Task: estimate the TASK result for LaTeO (Cmce, No. 64) (remark: doubtful: so small a gap may close between the k-points).
Answer: onset of strong absorption (10 per μm) 1.370 eV, reflectance at 589 nm 30.79 %, refractive index at 589 nm 2.756, extinction coefficient at 589 nm 1.350, refractive index at 193 nm 2.197 and extinction coefficient at 193 nm 1.184

Task: estimate the BEEF-vdW result for MoTaN (P4/nmm, No. 129).
Answer: density of states within about 0.2 eV of the Fermi level 0.274 states/eV per atom, shear modulus (Hill average) 168.3 GPa, Young's modulus (Hill average) 424.8 GPa, elastic constant C11 545.3 GPa, elastic constant C12 206.8 GPa and elastic constant C13 172.3 GPa

Q: What does HSE06 give for SrGe2Te3 (Immm, No. 71)?
A: The calculated band gap is 1.18 eV.

Task: estimate the PBEsol result for NiAs-type SnIr (P6_3/mmc, No. 194) (at 6 GPa).
Answer: volume 18.5 Å³/atom
When SnIr (P63/mmc) at ambient pressure is measured, the volume is 19.05 Å³/atom (diffraction).

Task: estimate the SOGGA result for Ir2FeHf3 (P4/mmm, No. 123) (+2.4% biaxial strain in the (001) plane).
Answer: volume 16.7 Å³/atom

Q: What does HSE06 give for PbBeZn2S4 (P3m1)?
A: The mean electron effective mass is 1.14 m_e.

Task: estimate the HSE06 result for In2PbTe4 (I422, No. 97).
Answer: volume 34.7 Å³/atom

Q: What does PBEsol give for Pb2SeS3 (Cmmm)?
A: The formation energy is -0.33 eV/atom.

Task: estimate the PBEsol result for MnPd2Sn (Fm-3m).
Answer: density of states within about 0.2 eV of the Fermi level 0.468 states/eV per atom, mean Fermi velocity 6.365 10⁵ m/s, spin polarisation near the Fermi level -19.69 %, shear modulus (Hill average) 30.00 GPa, Young's modulus (Hill average) 84.48 GPa and elastic constant C11 160.6 GPa

Q: What does PBEsol give for B2PSb (P3m1)?
A: The formation energy is 0.13 eV/atom.

Task: estimate the HSE06 result for AuBiS (P1) (on the lattice of CuBiS) (remark: doubtful).
Answer: calculated band gap 0.27 eV

Task: estimate the r2SCAN+rVV10 result for Al3Ag3Co2 (P4/mmm, No. 123) (at 10 GPa).
Answer: density of states within about 0.2 eV of the Fermi level 0.340 states/eV per atom, spin polarisation near the Fermi level -12.29 % and largest spin moment on one atom 1.072 μB

Q: What does MACE-MPA-0 (machine-learned potential) give for Ni2PdCo5 (R3m, No. 160)?
A: The volume is 11.6 Å³/atom.

Q: What does HSE06 give for Ga3B3As4Bi2 (P3m1, No. 156)?
A: The calculated band gap is 0.00 eV.

Q: What does PBEsol give for BaLaFeRuO6 (P-42c)?
A: The net magnetic moment is 0.50 μB/atom.

Task: estimate the PBEsol+DMFT result for PdS (P6_3/mmc, No. 194).
Answer: largest lasting moment of a d shell in the paramagnet 0.073 μB, largest instantaneous moment of a d shell 0.930 μB and mass enhancement of the quasiparticles 1.122

Q: What does PBEsol give for Sc4Pd4Cu4Ga2AlIn (I-42m)?
A: The density of states within about 0.4 eV of the Fermi level is 0.500 states/eV per atom.

Task: estimate the PBEsol result for CuLu2N3 (Immm, No. 71).
Answer: volume 11.7 Å³/atom

Task: estimate the PET-OMat-S (machine-learned potential) result for Zn2Pb3Te5 (Cm, No. 8) (remark: doubtful: it relaxed to a cell whose proportions differ from the given one's by over 8%).
Answer: formation energy -0.35 eV/atom

Q: What does B3LYP give for ZnCs2GeSe4 (P4/nbm, No. 125)?
A: The calculated band gap is 2.65 eV.

Task: estimate the PBEsol result for CdCu2GeS2Te2 (Fmm2, No. 42) (-0.75% uniaxial strain along [001]).
Answer: volume 23.4 Å³/atom

Task: estimate the M11-L result for CaRu2S5O (Cm) (+2% uniaxial strain along [100]).
Answer: density of states within about 0.2 eV of the Fermi level 0.392 states/eV per atom

Q: What does HSE06 give for Fe3Mn (Pmma, No. 51) (+3% uniaxial strain along [100])?
A: The calculated band gap is 0.00 eV.

Task: estimate the r²SCAN result for Mn3Ta5 (P4/mmm, No. 123) (+1.5% uniaxial strain along [001]).
Answer: volume 15.3 Å³/atom